DFT results

| compound | space group | theory | remark | total magnetic moment per atom [μB per atom] | expt. |
|---|---|---|---|---|---|
| Sr2NiRh | P21/m | r²SCAN | - | 0.00 | - |
| Zn2Mn3O8 | P63mc | HSE | the magnetic order is undecided | 0.69 | - |
| Ag6MgF12 | R-3 | r²SCAN | - | 0.21 | - |
| La3SbTe2 | Immm | r²SCAN | - | 0.00 | - |
| MnCo3B4 | Pm | r²SCAN | - | 0.28 | Co0.75Mn0.25B (alloy, Pnma): saturation moment per atom = 0.2646 μB (VSM) |
| Ca3Ta5O15 | P4/mbm | r²SCAN | - | 0.00 | - |
| HgZn2SeS2 | Cmc21 | r2SCAN+rVV10 | - | 0.00 | - |
| CuFeO3 | R-3 | r2SCAN+U | - | 0.60 | - |
| CrVS3 | P-1 | r²SCAN | - | 0.40 | - |
| KYBeF6 | P21/m | r²SCAN | - | 0.00 | - |
| AgCuCdSiTe4 | I-4 | r2SCAN+rVV10 | - | 0.00 | - |
| MgAl10O16 | R3m | r2SCAN+rVV10 | - | 0.00 | - |
| TaMn2Pt9 | P4/mmm | r²SCAN | - | 0.77 | - |
| marcasite-type RuAs2 | Pnnm | r²SCAN | - | 0.00 | - |
| Tl4Ni7(PO4)6 | Cm | r2SCAN+U | - | 0.00 | - |
| In5P3S3 | Pmm2 | r2SCAN+rVV10 | - | 0.00 | - |
| ThCr4Al8 | I4/mmm | r²SCAN | - | 0.00 | - |
| NbFeB | Cmcm | r²SCAN | - | 0.73 | - |
| Ti2V4O9 | P-1 | r2SCAN+U | - | 0.00 | - |
| Sr3Co2O6 | C2/m | HSE | the magnetic order is undecided | 0.00 | Sr3Co2O6 (R-3c): saturation moment per atom = 0.4091 μB (powder, in a saturating field, SQUID magnetometry) |
| TbTi2N | Cmmm | r²SCAN | 4f moments left out | 0.00 | - |
| V8O | P42/mnm | r²SCAN | - | 0.00 | - |
| Nd2ThSi4 | Immm | r²SCAN | 4f moments left out | 0.00 | - |
| Cs2Te2 | Pbam | r²SCAN | - | 0.00 | - |
| Ca5Ge3 | I4/mcm | r²SCAN | - | 0.00 | - |
| rock-salt SrO | Fm-3m | SCAN | - | 0.00 | - |
| Si2N3H | Cmc21 | r²SCAN | - | 0.00 | - |
| In2GeS | I-42d | HSE | - | 0.00 | - |
| Er2CoAl3 | P63/mmc | r²SCAN | 4f moments left out | 0.00 | - |
| NaNi4H8 | I-4m2 | r²SCAN | - | 0.00 | - |
| Ba3MgSi2O8 | P-3m1 | r²SCAN | - | 0.00 | - |
| NbFeB3 | Cmcm | r²SCAN | - | 0.00 | - |